Computed values

| Crystal | Space group | observed | Functional | V/N [A^3/atom] |
|---|---|---|---|---|
| Sc6WO12 | R-3 | volume = 11.64 Å³/atom (diffraction) | r2SCAN meta-GGA | 11.3 |
| PuRuB4 | Cmmm | - | r2SCAN meta-GGA | 10.3 |